Simulation summary

With MACE-MPA-0+D3(BJ) (machine-learned potential), we obtain for ZnPS3 (R-3) a volume per atom of 19.5 Å3/atom.
With DFT (PBEsol), we obtain for CCuNb2S2 (P3m1, no. 156) a lowest zone-centre optic mode frequency (negative when imaginary) of 98.99 cm-1.
With DFT-LDA, we obtain for indium gallium telluride (InGaTe3) (Cmc21, no. 36) a volume per atom of 30.4 Å3/atom.
With DFT-LDA, we obtain for AuSbO2 (P21/m) a volume per atom of 15.3 Å3/atom.
With DFT (PBEsol), we obtain for OsPdBi intermetallic (F-43m, no. 216) a volume per atom of 19.9 Å3/atom.
Calculations on LaOBr (lanthanum oxybromide) (P4/nmm, no. 129) (at 0.5 GPa) with HSE06 hybrid DFT (remark: without LO-TO splitting) yield a top zone-centre optical mode of 468 cm-1.
Calculations on scandium gallium nitride (Sc5GaN6) (Cm, no. 8) with r2SCAN meta-GGA yield an ε(0) of 12.1.
With HSE06 hybrid DFT, we obtain for CuHg2AlS4 (I-4) a theoretical E_g (direct) of 1.339 eV and a harmonic average of the effective mass of holes over crystal directions of 0.391 m₀.
Calculations on francium copper fluoride (Fr2CuF5) (P4/mmm, no. 123) with r2SCAN meta-GGA yield an a-axis lattice constant of 6.697 Å, a cell length c of 4.018 Å, a density ρ of 5.571 g/cm3 and an average nearest-neighbor distance of 2.208 Å.
With GFN1-xTB (tight binding), we obtain for tin silicide (SnSi3) (Pmmn, no. 59) (-1.5% biaxial strain in the (010) plane) a strain-induced change in total energy of 4.679 meV/atom and a mean in-plane stress σ_∥ (positive = tensile) of -2.040 GPa.
With DFT (PBEsol), we obtain for silver zinc vanadium sulfide (AgZnVS4) (I-4, no. 82) a stiffness matrix element C44 of 15.43 GPa, a maximum phonon frequency at Γ (simulation cell) of 460.2 cm-1, a Poisson's ratio (Voigt–Reuss–Hill average) of 0.328, a speed of sound (longitudinal, polycrystalline) of 3.571 km/s, a polycrystalline transverse sound velocity of 1.807 km/s and a Debye temperature (elastic) of 215.8 K.
With r2SCAN meta-GGA, we obtain for Ga4S3Se2Te (P1, no. 1) (remark: doubtful) a mean clamped-ion dielectric constant of 6.546 and a directionally averaged long-wavelength refractive index of 2.558.
With MACE-MPA-0 (machine-learned potential), we obtain for Fe3Al2Pb (P-6m2) a volume per atom of 16.9 Å3/atom.
Calculations on magnesium mercury zinc selenide (MgHgZn2Se4) (P3m1, no. 156) with r2SCAN meta-GGA yield a harmonic average of the effective mass of holes over crystal directions of 0.307 m₀.
With SevenNet-l3i5 (machine-learned potential), we obtain for Zr2MoPt intermetallic (Fm-3m, no. 225) a volume per atom of 18.5 Å3/atom.
Calculations on Hf2V3Co intermetallic (R-3m, no. 166) (-1% uniaxial strain along [11-20]) with HSE06 hybrid DFT yield a volume per atom of 15.3 Å3/atom.
Calculations on wurtzite InN (P63mc) (-2.4% uniaxial strain along [11-20], other dimensions held) with GFN1-xTB (tight binding) (remark: without LO-TO splitting) yield a top zone-centre optical mode of 443 cm-1. In experiments on InN (F-43m), the highest zone-centre phonon is 457 cm⁻¹ (film, Raman scattering).
With M06-2X, we obtain for Ga4AlP5 (I-4) a theoretical E_g (direct) of 4.965 eV.
With HSE06 hybrid DFT, we obtain for Ag5Ba2LaSSe5 (Cm, no. 8) (-1% biaxial strain in the (010) plane) a theoretical E_g (direct) of 2.225 eV.
With Stillinger-Weber (force field), we obtain for cadmium zinc selenide (Cd3ZnSe4) (Amm2, no. 38) (remark: without LO-TO splitting) a top zone-centre optical mode of 303 cm-1.
Calculations on TaNb2Co2Mo intermetallic (Cmmm, no. 65) (on the lattice of TaNb2W2Mo) with r2SCAN meta-GGA (remark: without LO-TO splitting) yield a top zone-centre optical mode of 205 cm-1.
Calculations on barium strontium calcium sulfide (Ba2SrCaS4) (P2/m, no. 10) with r2SCAN meta-GGA (remark: doubtful) yield a CBM effective mass of 0.45 m₀.
With HSE06 hybrid DFT, we obtain for Cl5Cs2ISn2 (Amm2, no. 38) (-2% biaxial strain in the (001) plane) (remark: without LO-TO splitting) a top zone-centre optical mode of 250 cm-1.
With HSE06 hybrid DFT, we obtain for calcium titanium oxide (CaTi2O5) (Pmmn, no. 59) a theoretical VBM–CBM gap of 4.81 eV.
Calculations on Ca3Se2Te (P-3m1, no. 164) (at 3 GPa) with PET-OMAD-S (machine-learned potential) yield a lowest zone-centre optic mode frequency (negative when imaginary) of 92.27 cm-1, an isotropic average of the lattice thermal conductivity tensor at room temperature of 9.063 W/mK, a phonon thermal conductivity perpendicular to the c-axis at room temperature of 8.978 W/mK, a κ_L along the c axis at room temperature of 9.231 W/mK and an average κ_L at room temperature (isotopically pure) of 9.508 W/mK.
Calculations on BaPtO3 (barium platinate) (Cmcm, no. 63) with DFT (PBEsol) yield a ΔH_f of -1.52 eV/atom.
Calculations on Br3ClCsInRb2 (Pm, no. 6) with r2SCAN meta-GGA yield a density ρ of 3.516 g/cm3, an average nearest-neighbor distance of 3.319 Å, an a-axis lattice constant of 8.381 Å, a cell parameter along the b axis of 4.894 Å, a cell length c of 8.440 Å and a β (conventional cell) of 108.8 deg.
With r2SCAN meta-GGA, we obtain for Br3IIn2KNa (Pm, no. 6) a theoretical VBM–CBM gap of 2.84 eV.
Calculations on Nb2O5 (niobium pentoxide) (C2/m, no. 12) with MACE-MPA-0 (machine-learned potential) (remark: doubtful: it relaxed to a cell whose proportions differ from the given one's by over 8%) yield a volume per atom of 19.2 Å3/atom. Experiment gives it a volume of 14.64 Å³/atom (diffraction).
Calculations on Cu2CdGeTe2Se2 (C2) with optPBE-vdW yield a theoretical VBM–CBM gap of 0.00 eV.
With HSE06 hybrid DFT, we obtain for CuAlF4 (I-4) (remark: doubtful: it relaxed to a cell whose proportions differ from the given one's by over 8%) a theoretical E_g (direct) of 3.177 eV.
Calculations on calcium beryllium phosphide (CaBe2P2) (P-3m1, no. 164) (on the lattice of SrBe2P2) with r2SCAN meta-GGA yield a theoretical VBM–CBM gap of 1.14 eV.